{"compound": "As4O2S2TeSe", "space_group": "Cm", "method": "GGA-PBEsol", "average electron effective mass [m_e]": 0.32}
{"compound": "MnGe", "space_group": "P213", "system": "at 15 GPa", "experiment": "MnGe (B20 cubic, P213) at ambient pressure: ordered moment = 1.83 μB (for Mn, 10 K, neutron powder diffraction)", "method": "WC", "DOS within ~0.2 eV of EF [states/eV per atom]": 0.899, "spin polarisation near the Fermi level [%]": -12.40, "max. atomic spin moment ms [Bohr magnetons]": 1.212}